PdNiGe in P4/nmm, no. 129, Pb_Ni, site fraction 1/8 by OFR2 -> density of states within about 0.4 eV of the Fermi level 0.466 states/eV per atom
ordered MoSe0.5Te1.5 in Pm, no. 6, sheet, 3 layers thick by SG4 -> calculated band gap 0.00 eV
NiAs-type aluminum monophosphide in P63/mmc, no. 194, (10-10)-oriented surface, 9.3-Å-thick slab by GGA-PBEsol -> work function 5.70 eV
WB (tungsten monoboride) in C2/c, no. 15, In_W, site fraction 1/14 by DFT-LDA (remark: doubtful: it includes the strain energy of another functional's geometry) -> substitution energy 4.06 eV
Ge6SnSe8, neutral Sn-on-Se antisite (next to 2 Ge and 1 Sn) in a sheet, 30-atom cell by DFT-LDA -> ionization potential 5.13 eV
LuYO4, (010) film, about 7 Å thick (on the ordered crystal's own axes), with La for the outermost Lu by DFT-LDA -> ionization potential 4.23 eV
MnAu2Al in P4/mmm, no. 123 by r2SCAN+rVV10 (remark: not the ground state) -> density of states within about 0.4 eV of the Fermi level 0.379 states/eV per atom, spin polarisation near the Fermi level -24.48 %, largest spin moment on one atom 4.243 μB
Ni2Cu13 in P-1, no. 2, (010)-oriented surface, 10.7-Å-thick slab by HISS -> density of states within about 0.2 eV of the Fermi level 0.243 states/eV per atom
ordered ZrS1.75Se0.25 in Cm, no. 8, sheet, 2 layers thick by HSE06+D3 -> cleavage energy 0.24 J/m²
Ba2AgO3 in Immm, no. 71, Na_Ag, site fraction 1/5 by r²SCAN -> density of states within about 0.4 eV of the Fermi level 0.106 states/eV per atom
HfNb4WC4 in P-1, no. 2, neutral V_C (next to 1 Hf, 3 Nb and 2 W), 30-atom host supercell by HISS -> density of states within about 0.4 eV of the Fermi level 0.269 states/eV per atom
YSc4AlN6 in C2/m, no. 12 by mTASK (remark: doubtful: the cell's symmetry or starting geometry may have kept it from a lower structure) -> calculated band gap 1.21 eV
ZnAs2 (zinc diarsenide) in I4122, no. 98, neutral As_Zn, Zn-rich limit, 24-atom supercell by TPSS (remark: doubtful: it includes the strain energy of another functional's geometry) -> formation energy 1.91 eV
fergusonite yttrium orthoniobate by r2SCAN+D3(BJ) -> calculated widest gap near the Fermi level 4.133 eV, calculated gap between filled and empty levels 4.133 eV [expt.: band gap = 4.56 eV (monoclinic fergusonite, powder, 300 K, diffuse reflectance)]
Mg2CdY3Au2Ag in Amm2, no. 38 by MACE-MPA-0 (machine-learned potential) -> volume 23.3 Å³ per atom
NdH2O2Cl in P21/m, no. 11 by GGA-PBEsol -> lattice constant a 6.118 Å, lattice constant b 3.828 Å, lattice constant c 6.705 Å, density 4.878 g/cm³, mean distance to the nearest neighbour 1.457 Å, β of the conventional cell 112.1 ° [expt.: a = 6.213, b = 3.876, c = 6.821 Å (neutron and X-ray diffraction, on the paper's own axes)]